| compound | space group | system | theory | remark | result | lab value |
|---|---|---|---|---|---|---|
| monoclinic C4H12Br4CuN2 | #15 | at 12 gigapascals | DFT-LDA | - | atomic volume 8 Å³/atom | - |
| TeSe3O8 | C2 | - | RS-DDH | - | calculated smallest direct gap 4.306 eV | - |
| Sc4SSeTe4 | Cm | - | r²SCAN+D3(BJ) | - | calculated Eg 0.9 eV | - |
| orthorhombic Li5NBr2 | #71 | - | HSE06 hybrid DFT | doubtful | mh* (harmonic average over directions) 4.859 m_0 | - |
| tetragonal La2In2Ge2O | #139 | at the lattice parameters of La2Y2Ge2O | r2SCAN meta-GGA | - | bulk modulus K 54 GPa | - |
| hexagonal lithium peroxide | - | (10-10) biaxial strain, ε = -1.5% | HSE06 hybrid DFT | doubtful: two programs disagree under PBEsol | electron band mass 0.87 m_0 | - |
| orthorhombic SrNbNO2 | #46 | - | PBEsol+DMFT | - | maximum dynamically screened moment of a d shell in the paramagnetic state 0.052 Bohr magnetons; max. instantaneous d moment 1.469 Bohr magnetons | - |
| orthorhombic carbon dioxide | #60 | - | HSE06+D3 | - | calculated smallest direct gap 8.344 eV | - |
| cubic manganese disulfide | #227 | - | r2SCAN meta-GGA | - | atomic volume 19 Å³/atom | MnS2 (Pa-3): volume 18.76 Å³/atom (diffraction) |
| TiCu2 | Cmcm | +1.5% uniaxial strain along [001] | vdW-DF3-opt1 | - | density of states within about 0.2 eV of the Fermi energy 0.583 states/eV per atom | - |
| tetragonal Fe4Co3 | #139 | at 8 gigapascals | DFT (PBEsol) | - | magnetization M 2.2 μB per atom | - |
| orthorhombic Fr8Pd4SbP3 | #44 | - | DFT (PBEsol) | - | atomic volume 36 Å³/atom | - |
| hexagonal Hf3Zr3CoSb2 | #189 | - | r2SCAN meta-GGA | - | density 9.848 g/cc; ⟨dNN⟩ 2.795 Å; unit cell dimension a 7.748 Å; lattice parameter c 3.606 Å; Co-site bond length averaged over the 6 nearest neighbours 2.572 Å | - |
| trigonal ZrTi2Pt3Si3 | #156 | (0001) biaxial strain, ε = -1% | r2SCAN meta-GGA | - | calculated smallest direct gap 1.652 eV | - |
| cubic TiMnIrSn | #216 | - | DFT (PBEsol) | - | ΔHf -0.4 eV/atom | - |
| tetragonal Zr4TiMg5 | #123 | - | HSE06 hybrid DFT | - | calculated Eg 0.0 eV | - |
| monoclinic Cd2Zn2Se3Te | #5 | (001) biaxial strain, ε = -0.5% | B1WC | - | calculated Eg 1.6 eV | - |
| Sn4S3Se | Amm2 | - | r²SCAN+rVV10 | - | distance from selenium to the furthest atom in its first coordination sphere 2.968 Å | - |
| trigonal Hf3ZrS2Se6 | #156 | - | SOGGA11 | - | calculated Eg 0.6 eV | - |
| EuAuAg | C2/m | - | r2SCAN meta-GGA | doubtful: it includes the strain energy of another functional's geometry | ΔHf -0.6 eV/atom | - |
| triclinic Ag2CuPO4 | #1 | uniaxial strain ∥ [001]: -1.6% | BEEF-vdW | - | mh* (harmonic average over directions) 2.615 m_0 | - |
| Ba4Sr3MgGe4 | Pm | - | PET-OMat-S (machine-learned potential) | - | Voigt–Reuss–Hill shear modulus 15.09 GPa; VRH Young's modulus 37.77 GPa; Poisson's ratio (Voigt–Reuss–Hill average) 0.251; polycrystalline longitudinal elastic wave velocity vl 3.199 km/s; transverse elastic wave velocity in the polycrystal 1.843 km/s; Debye temperature (elastic) 186.1 K | - |
| Mg3AlN3 | P63/mmc | - | DFT (PBEsol) | without LO-TO splitting | maximum zone-center phonon frequency (no LO-TO splitting) 982 cm^-1 | - |
| tetragonal cobalt digermanide | #136 | - | r2SCAN meta-GGA | - | bulk modulus K 120 GPa | - |